DFT results

formula; symmetry; system; method; remark; result; experimental value
SrMn₂F₆; #162; -; PBEsol; doubtful; hole effective mass (harmonic mean over directions) 5.489 m_e; -
ordered CsTaTe₀.₅S₀.₅Se₂; #1; -; HSE06; -; electron band mass 1.19 m_e; -
argutite (GeO₂); -; +1.6% uniaxial strain along [001], other dimensions held; LDA (VWN); -; theoretical Eg (direct) 1.333 eV; unstrained GeO2 (rutile, P42/mnm): band gap 4.68 eV (10 K, optical absorption)
CdCuOS; #129; -; HSE03; doubtful: it relaxed to a cell whose proportions differ from the given one's by over 8%; electronic DOS in a window of about ±0.2 eV centered on the Fermi energy 0.166 states/eV per atom; -